Sr4La5In5Ta2O24 (space group No. 1), (001) surface by r2SCAN meta-GGA => surface energy 1.11 J m⁻²
Ge2Si3 (space group No. 92) by r2SCAN+rVV10 => incompressibility 86 GPa
NaBiNiTeO6 (space group Pc), ion: O, by: vacancy, directions: 1 by a learned potential (on structures that it relaxed and DFT didn't) => activation energy for oxygen migration by the vacancy mechanism along the most favourable path, from a machine-learned interatomic potential 1.65 eV
CaY8Bi7Te24 (space group No. 160) by r2SCAN meta-GGA => E_f -1.00 eV atom⁻¹
La8PdTa6WO32 (space group No. 1) by r2SCANh => volume 13.5 A^3/atom
BaNi2B2 (space group No. 63) by r2SCAN meta-GGA => surface energy γ of the lowest-energy face in its most stable termination 0.51 J m⁻², work function of the most stable termination of the lowest-energy surface 2.88 eV
Sc2Fe3Co (space group No. 194) by r2SCAN meta-GGA => volume 14.5 A^3/atom
ZrTaS4 (space group No. 10) by rev-vdW-DF2 => calculated electronic band gap 0.00 eV
Zn8AuSb16F63 (space group No. 8) by rev-vdW-DF2 => E_f -2.31 eV atom⁻¹
CuMg4O5 (space group No. 11) by r2SCAN+U => magnetic moment 0.00 μB/atom
NaWO3 (space group Pm-3m), (310) surface by DFT (PBEsol) => surface energy 1.24 J m⁻²
BaCa2B12O21 (space group No. 6) by r2SCAN meta-GGA => volume 8.4 A^3/atom
CuGa7Ti8O28 (space group No. 1) by HSE06 hybrid DFT => E_f -2.45 eV atom⁻¹
PdZrTe (space group P4/nmm) by r2SCAN meta-GGA => density ρ 8.36 g/cm³, signed distance to the hull of all other phases (positive above) 187 meV per atom, atomization energy per atom 4.81 eV atom⁻¹, density of states at the Fermi level 0.39 per eV per atom
GaRhO3 (space group No. 194) by r2SCAN meta-GGA => shear modulus of elasticity 106 GPa, elastic modulus (E) 275 GPa
InTa2WSe6 (space group No. 174) by r2SCAN meta-GGA => density ρ 7.46 g/cm³, signed distance to the hull of all other phases (positive above) 30 meV per atom, atomization energy per atom 4.90 eV atom⁻¹, density of states at the Fermi level 0.33 per eV per atom
silver orthovanadate (space group No. 15) by r2SCAN+rVV10 => conduction-band density of states effective mass 2.64 mₑ, m*_DOS,h 2.44 mₑ, minimum interband spacing to the next-higher band over near-edge electron states 0.72 eV, lightest principal electron mass 0.91 mₑ, electron effective mass in the heaviest direction 3.63 mₑ, absolute CBM offset between spin channels 0.00 eV
Sr3Ag2As3 (space group No. 15) by r2SCAN meta-GGA => shear modulus of elasticity 27 GPa, elastic modulus (E) 69 GPa
orthorhombic perovskite copper selenite by r2SCAN+U => magnetic moment 0.20 μB/atom [experiment: saturation moment per atom 0.16 μB (powder, SQUID magnetometry in 1 T)]
Al2W3N6 (space group No. 193) by G0W0 with spin-orbit coupling => calculated electronic band gap 0.91 eV
Bi2Sc3SbO12 (space group P2/c), gap: HSE06, wavelength: 589, thickness: 500 by HSE06 (with r2SCAN's spin-orbit coupling added) => calculated electronic band gap Eg with SOC included 2.95 eV, calculated Eg^dir − Eg (with SOC) 0.00 eV
ReBeCN (space group P63mc) by r2SCAN meta-GGA => E_f -0.24 eV atom⁻¹
EuSn(BO3)2 (space group No. 148) by HSE06 hybrid DFT => calculated Eg^dir 1.67 eV
rock-salt lead telluride by r2SCAN meta-GGA => magnetic moment 0.00 μB/atom